Calculated properties

Formula; Space group; Case; Functional; Remark; Result; measured
K3ClI2; P-3m1; -; MACE-MPA-0 (machine-learned potential); without LO-TO splitting; ω_max(Γ) 161 cm-1; -
GeSe2; P3_121; -; LDA; doubtful: it includes the strain energy of another functional's geometry; E_f -0.11 eV atom⁻¹; GeSe2 (phase not stated): formation enthalpy -90 kJ/mol (298 K)
Nb2Mo4IrGa; Pm; -; PET-OMAD-S (machine-learned potential); -; E_f -0.23 eV atom⁻¹; -
SrMg2Bi2; P-3m1; -; PBEsol; without LO-TO splitting; ω_max(Γ) 226 cm-1; -
SrHfO3; Imma; -; PBEsol; -; mean atomic volume 13.5 Å³ per atom; -
Nb3Co2Al3; P-62m; on the lattice of Nb3Co2In3; PET-OMat-S (machine-learned potential); -; lowest Γ-point phonon frequency excluding acoustic modes (imaginary reported as negative) 82.40 cm-1; -
Sn2SiGeO8; I-4m2; -; SevenNet-0 (machine-learned potential); -; lowest Γ-point phonon frequency excluding acoustic modes (imaginary reported as negative) 114.5 cm-1; -
SrCuGe3; I4mm; -; r²SCAN; -; "density 6.141 g/cm^3; average distance from each atom to its closest neighbor 2.638 Å; lattice parameter a 4.461 Å; c-axis lattice parameter 10.03 Å; mean Cu-site bond distance (CN = 5) 2.479 Å"; -
Sc2YAl2N5; R3m; -; LDA; -; mean atomic volume 10.4 Å³ per atom; -
IrNiSb; P4/nmm; -; PBEsol; -; lowest Γ-point phonon frequency excluding acoustic modes (imaginary reported as negative) 53.47 cm-1; -
RbCdBiI6; P312; -; HSE06; -; calculated energy gap 3.60 eV; -
LaAg3Zn2; P6/mmm; -; r²SCAN; -; E_f -0.23 eV atom⁻¹; -
K5H4Br; Immm; -; LDA; -; reciprocal of the direction-averaged inverse hole effective mass 2.716 m0; -
La4Se3O4; Amm2; -2.4% biaxial strain in the (010) plane; PET-MAD-S 1.6 (machine-learned potential); -; mean atomic volume 20.3 Å³ per atom; unstrained La4Se3O4 (Amm2): volume 21.02 Å³/atom (298 K, diffraction)
Ba2P; I4_1/amd; -; MACE-MPA-0 (machine-learned potential); -; E_f -0.80 eV atom⁻¹; -
CaRhGe3; I4mm; -; optB88-vdW; -; mean density of states in a window of roughly ±0.2 eV centred on EF 0.350 states/eV per atom; -
Ba2GeO4; I4/mmm; +1% strain applied along the [001] axis; rigid-ion Morse (force field); without LO-TO splitting; ω_max(Γ) 674 cm-1; -
ZnSiN2; P3m1; -; LDA; -; calculated energy gap 0.95 eV; -
SnNiSb; F-43m; -; r²SCAN+rVV10; -; mean atomic volume 20.6 Å³ per atom; -
ZrPd2Au; I4/mmm; at 20 GPa; EAM (force field); -; lowest Γ-point phonon frequency excluding acoustic modes (imaginary reported as negative) 116.0 cm-1; -
SrMn2C2; I4/mmm; -; r²SCAN; -; mean atomic volume 13.4 Å³ per atom; -
W3Cr5; P4/mmm; -; optB88-vdW; -; mean density of states in a window of roughly ±0.2 eV centred on EF 0.644 states/eV per atom; -
Sc2Ga3AlN6; Cmmm; -; PET-OMAD-S (machine-learned potential); -; mean atomic volume 10.0 Å³ per atom; -
Pt4AgTi5; Pmmm; -; revTPSS; doubtful: it includes the strain energy of another functional's geometry; E_f -0.70 eV atom⁻¹; -